| compound | space group | system | measured | method | remark | result |
|---|---|---|---|---|---|---|
| Mg₃STe₂ | P3m1 | - | - | PBE+D4 | doubtful: it includes the strain energy of another functional's geometry | E_form -0.99 eV atom⁻¹ |
| (010)-oriented Mo₂Ti surface | Fmmm | 9.1 Å thin film | - | DFT (LDA) | - | electron work function 4.94 eV |
| Si₇Sn | P4̄3m | Ga on the Si site (GaSi) (next to 3 Si and 1 Sn), 1 out of 28 | - | DFT-r2SCAN | doubtful: it includes the strain energy of another functional's geometry | substitution energy E_sub 0.31 eV |
| Mo₅W | P2/m | Ta on the W site (TaW), 25% Ta substitution | - | DFT-PBE | - | DOS near E_F (about ±0.4 eV) 0.559 states/eV per atom |
| InTe | R3m | sheet, 1-layer-thick film | - | RPBE+D3 | - | electron affinity (EA) 3.86 eV |
| C₃HfNbTa₂ | R3m | neutral antisite Nb on the Ta sublattice (NbTa) (6-fold site), 28-atom simulation cell | - | DFT-PBE | - | DOS near E_F (about ±0.4 eV) 0.416 states/eV per atom |
| (100)-oriented O₄TiZr surface | I4̄m2 | 3.9 Å thin film | - | DFT (LDA) | - | ionization potential 7.60 eV |
| (100)-oriented tetragonal OSZr surface | P4/nmm | 19.9 Å thin film | - | DFT-PBE | - | E_surf 0.71 J/m² |
| B20 CoGe | - | - | a = 4.64 Å (295 K, powder X-ray diffraction) | DFT-PBEsol | - | unit-cell parameter a 4.566 Å |
| (112̄0)-oriented B82-AlZr₂ surface | P6₃/mmc | 9.7 Å thin film | - | DFT-PBE | doubtful: it includes the strain energy of another functional's geometry | E_surf 1.76 J/m² |
| GeN₂OTi | Cc | - | - | DFT-PBEsol | - | crystallographic density D_x 3.518 g cm⁻³; average nearest-neighbor distance 1.813 Å; unit-cell parameter a 9.829 Å; b 6.015 Å; length of lattice vector c 5.253 Å; β angle of the conventional unit cell 90.06 deg |
| (100)-oriented HfO₄Ti surface | C2/m | 10.0 Å thin film | HfO4Ti (orthorhombic, Pbcn): optical gap 3.42 eV (film, annealed, indirect allowed transition, XPS Hf:Ti 0.38:0.62, optical absorption) | DFT-PBEsol | - | computed band gap 2.03 eV |
| Al₃Ga₂N₆Sc | Cm | neutral N-site vacancy (VN) (site 3 of 6), 36-atom simulation cell | - | DFT-PBEsol | - | average outward displacement of the defect's nearest neighbors -0.027 Å; largest host-atom relaxation distance 0.153 Å |
| β-InSe | - | sheet, 1-layer-thick film | InSe (layered, R3m): electron affinity 4.45 eV (few layers) | PBE+D4+SOC | - | electron affinity (EA) 4.31 eV |
| TiNiSi4 | R-3m | (11-20) surface, 5.5 Å film | - | DFT (LDA) | - | E_surf 1.84 J/m² |
| HfO₈Ti₂Zr | Cmm2 | N on the O site (NO) (site 2 of 4), 1 out of 16 | - | DFT (LDA) | - | computed maximum gap around the Fermi energy 1.997 eV; computed ε(lowest unoccupied) − ε(highest occupied) 0.000 eV |
| hexagonal BiNa₃ | P6₃/mmc | - | BiNa3 (bilayer (two triple layers), (001) oriented, P63/mmc): band gap 0.41 eV (few layers, film, 2 layers, 5 K, scanning tunnelling spectroscopy) | WC | - | computed band gap 0.00 eV |
| (0001)-oriented ReRu₃ surface | P6₃/mmc | 8.7 Å thin film | - | DFT-r2SCAN | - | DOS near E_F (about ±0.2 eV) 1.163 states/eV per atom |
| BrClK₂ | P4/mmm | neutral Br-site vacancy (VBr), 32-atom simulation cell | - | DFT-PBEsol | - | net spin magnetisation per cell 1 Bohr magnetons; highest spin moment of any atom 0.017 Bohr magnetons |
| CSi₃ | - | (11-20) film, approximately 8 Å thick, with Ge on the outermost Si sites | - | DFT-PBE | - | electron work function 4.35 eV |
| AuSb₂Sn₂ | Aea2 | - | - | DFT-PBEsol | - | unit-cell parameter a 6.567 Å; b 12.06 Å; length of lattice vector c 6.408 Å; crystallographic density D_x 8.869 g cm⁻³; average nearest-neighbor distance 2.878 Å; minimum distance between any two atoms 2.874 Å |
| O₄WZn | P2/c | - | a = 4.68, b = 5.712, c = 4.933 Å (wolframite, powder x-ray diffraction, on the paper's own axes) | DFT-PBEsol | - | unit-cell parameter a 4.664 Å; b 5.710 Å; length of lattice vector c 4.910 Å |
| (112̄0)-oriented ilmenite-type KO₃Sb surface | - | 5.5 Å thin film | - | MACE-MPA-0 (machine-learned potential) | - | E_surf 0.55 J/m² |
| NbO₆Sr₂Ti | P4/mmm | Pb on the Ti site (PbTi), 1 out of 4 | - | DFT-r2SCAN | doubtful: the cell's symmetry or starting geometry may have kept it from a lower structure | substitution energy E_sub 8.63 eV |
| CuPt-ordered InAlP2 | R3m | (11-20) surface, 4.0 Å film | - | HSE06@PBE | - | electron affinity (EA) 3.40 eV |
| MoNbS₂Se₂ | P3m1 | I on the S site (IS) (next to 3 Mo), 1-in-8 doping, with -0.8% equibiaxial strain parallel to (0001) | - | DFT (LDA) | - | DOS near E_F (about ±0.4 eV) 0.355 states/eV per atom |
| (001)-oriented O₆Si₂Sn surface | C2/c | 7.7 Å thin film | - | DFT-PBEsol | - | electron work function 7.49 eV |
| AlAsBBi | R3m | - | - | HSE06@PBE | - | computed band gap 0.90 eV |
| RuSi₂ | Fm3̄m | - | - | optB88-vdW | doubtful | DOS near E_F (about ±0.4 eV) 0.669 states/eV per atom |
| IrNiSi₂ | Pmc2₁ | - | - | DFT-PBE | - | unit-cell parameter a 3.307 Å; b 5.974 Å; length of lattice vector c 5.427 Å; crystallographic density D_x 9.512 g cm⁻³; average nearest-neighbor distance 2.346 Å; minimum distance between any two atoms 2.321 Å |
| PdSi₂Ti | Pmc2₁ | neutral Ti-site vacancy (VTi), 32-atom cell, μ_i = μ_i(pure element) | - | DFT-PBEsol | - | energy of formation 1.70 eV |
| θ-Al2O3 | C2/m | (100) surface, 5.8 Å film | Al2O3 (phase not stated): electron affinity 1.92 eV | DFT (LDA) | - | electron affinity (EA) 3.17 eV |